Simulation summary

formula  symmetry  case  theory  remark  theoretical band gap [eV]  experiment
intermetallic CuPtAl₂  Cmmm  -  GGA-PBEsol  doubtful: it relaxed to a cell whose proportions differ from the given one's by over 8%  0.00  -
AgTlS (silver thallium sulfide)  Pnma  -  MGGAC  -  0.77  -
Ba₂LaTaO₆ (barium lanthanum tantalum oxide)  C2/m  -  HSE  -  5.12  -
B2 AuMg  Pm-3m  +1.5% biaxial strain in the (001) plane  HSE12+SOC  -  0.00  -
Rb₂MgGeTe₄  I4̄2m  ε_biax = +1.6% in the (100) plane, all other strains zero  DFT-LDA  -  0.81  -
intermetallic Co₂FeSn₃  Cmmm  -  HSE12s  not the ground state  0.00  -
NaAlSe2  P-3m1  -  LDA (VWN)  -  1.78  -
SnGe8Pb3  Pmm2  -  GGA-PBEsol  -  0.00  -
GaS (gallium sulfide)  R3̄m  strained +0.75% in shear between [112̄0] and [0001]  HSE06+D3  -  2.58  GaS (3-layer polytype, R-3m): band gap = 2.55 eV (film, room-temperature photoluminescence)
intermetallic Cr₂Mn₃Al  P4/mmm  biaxial ε_∥ = +1.5%, (001) plane  revTPSS  -  0.00  -
BiSI  P2₁/m  -  DFT-LDA  -  1.39  BiSI (Pnma): band gap = 1.5 eV (powder, room-temperature diffuse reflectance)
intermetallic ZrGa₂  P6/mmm  strained +3% in shear between [0001] and [112̄0]  HSE  -  0.00  -
La₄Sc₄SeS  C2/m  lattice parameters set to La₄Al₄SeS values  HISS+SOC  -  0.00  -
LiRhF4  Cmmm  -  Hartree-Fock+SOC  -  15.74  -
Sc₃InN₄ (scandium indium nitride)  I4/mmm  under 6 GPa  HSE  -  1.56  -
Ca3Ga2O6  I4/mmm  -  GW (G0W0 from PBEsol)  -  3.31  -